DFT results

Rb4MgP2 (R-3m) | DFT-LDA | formation energy: -0.4 eV per atom
La2Ni3Ge (P-6m2), +1% biaxial strain parallel to (0001), zero out-of-plane strain | HSE | calculated band gap: 0.0 eV
BaSr3CaO5 (Cm) | HSE | shear modulus (Hill average): 54.32 GPa | Young's modulus (Hill average): 135.7 GPa | highest zone-centre vibration of the computed cell: 380.8 cm⁻¹ | Poisson's ratio (Hill average): 0.249 | longitudinal speed of sound in a polycrystal: 5.702 km/s | transverse speed of sound in a polycrystal: 3.297 km/s
Zn4SSe2Te (C2/m) | r²SCAN | lowest optical phonon at the zone centre (negative if imaginary): -67.12 cm⁻¹
zirconium monosilicide (ZrSi) (Fm-3m) | GGA-PBEsol | volume: 19 Å³ per atom [experiment: ZrSi (Cmcm): volume 17.49 Å³/atom (diffraction)]
BeHgMnSe3 (Imm2) | PBEsol+SOC (remark: not the ground state; doubtful: the gap is so narrow that the bands may be crossed or inverted) | calculated band gap: 0.1 eV
Pd2Ge (I4/mmm) | r²SCAN | density: 9.610 g/cm³ | mean distance to the nearest neighbour: 2.525 Å | lattice constant a: 3.996 Å | lattice constant c: 6.177 Å | shortest distance from Pd to another atom: 2.525 Å [experiment: Pd2Ge (Fe2P type, P-62m): density 10.69 g/cm³ (X-ray density)]
CsKNa2Te2 (P4mm) | r²SCAN | mean electron effective mass: 0.26 electron masses
Be2Cd3STe4 (Imm2), at 4 GPa | GGA-PBEsol (remark: doubtful) | mean electronic relative permittivity: 8.339 | long-wavelength refractive index (mean over directions): 2.888
Ag2SOH2 (Pmn21) | r²SCAN | calculated smallest direct gap: 1.398 eV
RbPtO6Br (P312) | GGA-PBEsol | bulk modulus: 58 GPa
NbTiZnIn (P4mm), keeping the HfTiZnIn lattice | HSE | density of states within about 0.2 eV of the Fermi level: 0.500 states/eV per atom | mean Fermi velocity: 4.010 10⁵ m/s
CaPb2F6 (Immm) | r2SCAN+rVV10 | formation energy: -3.1 eV per atom
Ba2MgS2I2 (I4/mmm) | SevenNet-0 (machine-learned potential) | volume: 33 Å³ per atom
Fr3CsPt2H4 (Amm2) | GGA-PBEsol (remark: without LO-TO splitting) | highest zone-center phonon frequency: 1976 cm⁻¹
MgCoGe (P4/nmm), biaxial ε∥ = -0.75%, (001) plane | HISS | density of states within about 0.2 eV of the Fermi level: 0.272 states/eV per atom | energy relative to the unstrained cell: 1.161 meV/atom | mean in-plane stress, positive in tension: -1.708 GPa
Sn2PtSe6 (P-3m1) | rVV10 | bulk modulus: 42 GPa
BaSrCu4 (Immm) | DFT-LDA | density of states within about 0.2 eV of the Fermi level: 0.411 states/eV per atom
AlB2-type TiB2 (P6/mmm), +1.2% biaxial strain in the (10-10) plane | rSCAN | density of states within about 0.2 eV of the Fermi level: 0.136 states/eV per atom | energy relative to the unstrained cell: 5.106 meV/atom | mean in-plane stress, positive in tension: 7.637 GPa
CaAuSb (P63mc), -1.2% uniaxial strain along [1-100] | GAM (remark: doubtful: this method may have relaxed the cell to another structure than the given one) | density of states within about 0.2 eV of the Fermi level: 0.110 states/eV per atom | energy relative to the unstrained cell: 0.682 meV/atom | uniaxial stress, positive in tension: -0.691 GPa
TiRhCu2 (P4/mmm) | GGA-PBEsol | bulk modulus: 191 GPa
ScInN2 (P3m1), -1.5% axial strain in the [1-100] direction | r2SCANh | calculated smallest direct gap: 2.357 eV
MgZn4Se3Te2 (Cm) | GGA-PBEsol (remark: doubtful) | static dielectric constant: 10
NaLiS (F-43m) | PBEsol+D3(BJ) | mean electron effective mass: 0.34 electron masses